DFT results

Within vdW-DF2, scheelite LuVO4 is found to have a cell volume per atom of 12.2 Å^3/atom. When LuVO4 (I41/amd) is measured, the volume is 12.80 Å³/atom (298 K, diffraction).
Within PET-OMat-S (machine-learned potential), MgAgScTe3 [Cm] is found to have a bulk modulus of 34 GPa.
Within SevenNet-l3i5 (machine-learned potential), Hf2S [P63/mmc] is found to have a cell volume per atom of 19.5 Å^3/atom.
Al2NP [Pmc21] ((010) biaxial strain, ε = -3%) was studied in PET-OMat-S (machine-learned potential), where its strain energy per atom equals 18.59 meV per atom and its ⟨σ∥⟩ (tension positive) equals -6.837 GPa.
In3Ga3PAs5 [Pmm2] was studied in DFT-r2SCAN, where its lowest zone-center optical phonon frequency (negative if imaginary) equals 48.26 cm^-1.
PdF4 [Fdd2] was studied in DFT-r2SCAN, where its calculated VBM–CBM gap equals 1.29 eV.
Within DFT-r2SCAN, CdInGaSe2Te2 [C2] (under 2 GPa pressure) is found to have a lowest zone-center optical phonon frequency (negative if imaginary) of 49.00 cm^-1, an orientationally averaged electronic relative permittivity εr,∞ of 7.636 and a long-wavelength index of refraction (isotropic average) of 2.763.
Within rVV10, Ba2TlVO6 [I4/m] (remark: doubtful) is found to have a hole eff. mass (directional harmonic avg.) of 2.027 m_e.
Sr3VPO8 [R3m] was studied in PBE0, where its calculated VBM–CBM gap equals 6.42 eV.
KNaCu2Se2 [P-3m1] was studied in DFT (LDA), where its lowest zone-center optical phonon frequency (negative if imaginary) equals 52.11 cm^-1.
Within r²SCAN+rVV10, SrMgAu2Si2 [P-3m1] is found to have a formation enthalpy of -0.52 eV per atom.
Within DFT-r2SCAN, In2AlN3 [P-3m1] (under 9 GPa pressure) is found to have an a-axis length of 3.109 angstrom, a cell length c of 7.710 angstrom, a density of 7.686 g/cm^3, a nearest-neighbor distance averaged over all atoms of 2.175 angstrom, a minimum distance from In to its nearest neighbors of 2.255 angstrom and a longest center-to-vertex distance in the In coordination polyhedron of 2.282 angstrom.
Within DFT-r2SCAN, Mg2TeS [Cm] is found to have a formation enthalpy of -1.33 eV per atom.
Ca3GaO [Pm-3m] (-1.6% biaxial strain in the (001) plane) was studied in DFT-PBEsol (remark: without LO-TO splitting), where its highest optical phonon frequency at Γ equals 334 cm^-1.
Within DFT-r2SCAN, InAlPSb [P21/m] is found to have a lowest zone-center optical phonon frequency (negative if imaginary) of 30.90 cm^-1.
Sr4BeCdP2As2 [Pm] was studied in DFT-r2SCAN, where its formation enthalpy equals -1.02 eV per atom.
Zn4Se3Te [Cm] was studied in EV93, where its hole eff. mass (directional harmonic avg.) equals 0.347 m_e.
Within OFR2, Sr4MnCuO6 [C2/m] (remark: doubtful: it includes the strain energy of another functional's geometry) is found to have a formation enthalpy of -2.36 eV per atom.
Within HISS+SOC, Na2HfSO6 [R-3] is found to have an electron effective mass m* of 0.52 m_e.
In2GeSTe2 [P3m1] was studied in DFT-HSE06 (remark: without LO-TO splitting), where its highest optical phonon frequency at Γ equals 211 cm^-1.
Within DFT-HSE06, Li2GaScO4 [I-4] is found to have a cell volume per atom of 11.6 Å^3/atom.
Al3BN2As2 [Cm] was studied in DFT (LDA), where its formation enthalpy equals -0.71 eV per atom.
Na2PbSnCl6 [R3] was studied in r²SCANh, where its calculated minimum direct band gap equals 4.403 eV.
Within DFT-r2SCAN, LuSnSbO6 [P312] is found to have an ε(0) of 11.8.